Calculated properties

DFT-HSE06 run on In6Al2As5PSb2 in Imm2 finished: theoretical energy gap = 0.7 eV
HSE06@PBE run on (010) SnGe₂SeTe₂ surface in Cm, slab thickness = 8.5 Å finished: theoretical energy gap = 1.2 eV
DFT-r2SCAN run on (100) MnFeNi₂ surface in I4̄m2, slab thickness = 3.6 Å finished: theoretical energy gap = 0.0 eV
PBE+D3(BJ) run on SbNbTe₄ in Pmn2₁, sheet, layer count 1 finished: theoretical energy gap = 0.0 eV
WC run on (0001) SrCd₂P₂ surface in P3̄m1, slab thickness = 22.0 Å finished: theoretical energy gap = 0.6 eV [measured: SrCd2P2 (P-3m1): band gap 1.29 eV (a direct gap, at 298 K, by photoluminescence, on a powder)]
DFT-PBE run on (010) HZO surface in Pmmn, slab thickness = 5.4 Å finished: theoretical energy gap = 2.6 eV
DFT-PBE run on CuIn2PS2 in I-4m2, (100) surface, 8.0 Å film finished: theoretical energy gap = 0.3 eV
HSE06@PBE run on BiSb3Se3Te3 in Cm (remark: doubtful: the step to a band edge, which was taken from another method's bands, may not hold here) finished: theoretical energy gap = 0.0 eV